[PBE+D3(BJ)] W3MoTe8 (Pm): V/N = 25 A^3/atom
[DFT-LDA] GeSb2Se4 (No. 160): V/N = 24 A^3/atom
[PET-OMat-S (machine-learned potential)] Pb4Sn4S4Te3Se (No. 160): V/N = 30 A^3/atom
[DFT (PBEsol)] KMo2AgC2 (No. 187): V/N = 15 A^3/atom
[DFT (PBEsol)] PdNi (R-3m): V/N = 13 A^3/atom
[r2SCAN+D3(BJ)-ATM] GeSi2C2Sn (No. 156): V/N = 15 A^3/atom
[DFT (PBEsol)] diamond-cubic Ge (Fd-3m): V/N = 23 A^3/atom [observed: volume 22.63 Å³/atom (diffraction)]
[DFT (PBEsol)] PtSn4 (Ccce): V/N = 23 A^3/atom [observed: volume 23.39 Å³/atom (diffraction)]